| Formula | Space group | Method | Volume [Å³ per atom] | lab value |
|---|---|---|---|---|
| AgSb2Se3Cl | P21/m | r2SCAN+rVV10 | 26.0 | - |
| LiHo₂Ni₂B₆ | Cmmm, #65 | r2SCAN | 10.6 | - |
| LiGeBS4 | I-4 | r2SCAN+rVV10 | 18.2 | - |
| barium titanate | Amm2, #38 | r2SCAN | 13.0 | volume 12.87 Å³/atom (diffraction) |